Computed values

crystal; space group; system; theory; remark; result; measured
TiAgAl2; P3m1; -; TPSS; -; "density of states within about 0.2 eV of the Fermi energy 0.924 states/eV per atom; avg. Fermi velocity v_F 2.363 10⁵ m/s"; -
β-tin silicon; -; -; GFN1-xTB (tight binding); -; "density of states within about 0.2 eV of the Fermi energy 0.524 states/eV per atom; avg. Fermi velocity v_F 8.160 10⁵ m/s; total energy with respect to the diamond structure 398.5 meV atom⁻¹"; -
CsCl-type ruthenium monosilicide; -; +1.5% uniaxial strain along [110]; DFT-PBEsol; doubtful; density of states within about 0.2 eV of the Fermi energy 0.121 states/eV per atom; -
Lu; P63/mmc; -; DFT-PBEsol; -; "density of states within about 0.2 eV of the Fermi energy 1.590 states/eV per atom; avg. Fermi velocity v_F 3.330 10⁵ m/s; G_VRH 35.59 GPa; polycrystalline Young's modulus (Hill) 86.59 GPa; single-crystal elastic constant C11 99.94 GPa; single-crystal elastic constant C12 30.35 GPa"; shear modulus 27 GPa (polycrystal, 298 K), Young's modulus 68.6 GPa (CRC handbook value), C11 88.96 GPa (hcp, single crystal, 147.4 K), C12 32 GPa (hcp, single crystal, 300 K, adiabatic)
trigonal Ag3Ga; P-3m1; -; DFT (LDA); -; "density of states within about 0.2 eV of the Fermi energy 0.272 states/eV per atom; avg. Fermi velocity v_F 10.58 10⁵ m/s"; -
antiperovskite Ca3GeN; -; -; DFT-PBEsol; -; "density of states within about 0.2 eV of the Fermi energy 0.742 states/eV per atom; G_VRH 40.64 GPa; polycrystalline Young's modulus (Hill) 99.52 GPa; single-crystal elastic constant C11 108.0 GPa; single-crystal elastic constant C12 36.29 GPa; single-crystal elastic constant C44 44.20 GPa"; -
hexagonal beryllium; P63/mmc; at 1.5 GPa; r2SCAN+D4; -; density of states within about 0.2 eV of the Fermi energy 0.055 states/eV per atom; -
Ni3InN; Pm-3m; -; rev-vdW-DF2; -; density of states within about 0.2 eV of the Fermi energy 0.416 states/eV per atom; -
trigonal Ti2AgAl; P3m1; -; PBE+rVV10L; doubtful; density of states within about 0.2 eV of the Fermi energy 0.561 states/eV per atom; -
tetragonal Nb3Al5; P4/mmm; -; PW91; -; density of states within about 0.2 eV of the Fermi energy 0.493 states/eV per atom; -
tetragonal NbRu2; I4/mmm; on the lattice of MoRu2; DFT-r2SCAN; -; "density of states within about 0.2 eV of the Fermi energy 0.820 states/eV per atom; avg. Fermi velocity v_F 4.362 10⁵ m/s; Drude plasma energy ħω_p averaged over directions 6.166 eV; in-plane Drude plasma frequency 7.026 eV; unscreened plasma frequency along c 3.914 eV; product of resistivity and electron mean free path, averaged over directions 7.224 10⁻¹⁶ Ω m²"; -
trigonal Pt2Ga3; P-3m1; on the lattice of Ni2Ga3; DFT-PBE; -; density of states within about 0.2 eV of the Fermi energy 0.195 states/eV per atom; -
AlB2-type YB2; P6/mmm; -; DFT-r2SCAN; -; "density of states within about 0.2 eV of the Fermi energy 0.286 states/eV per atom; avg. Fermi velocity v_F 6.496 10⁵ m/s"; -
trigonal Sn2ZnO3; P-3m1; -; DFT-PBEsol; -; density of states within about 0.2 eV of the Fermi energy 0.165 states/eV per atom; -
orthorhombic ordered Zr0.25Hf0.75C; Pmmm; -; DFT-r2SCAN; -; density of states within about 0.2 eV of the Fermi energy 0.121 states/eV per atom; -
TiTaN2; P-6m2; -; DFT-PBEsol; -; "density of states within about 0.2 eV of the Fermi energy 0.438 states/eV per atom; avg. Fermi velocity v_F 3.926 10⁵ m/s; G_VRH 180.4 GPa; polycrystalline Young's modulus (Hill) 456.6 GPa; single-crystal elastic constant C11 616.3 GPa; single-crystal elastic constant C12 189.5 GPa"; -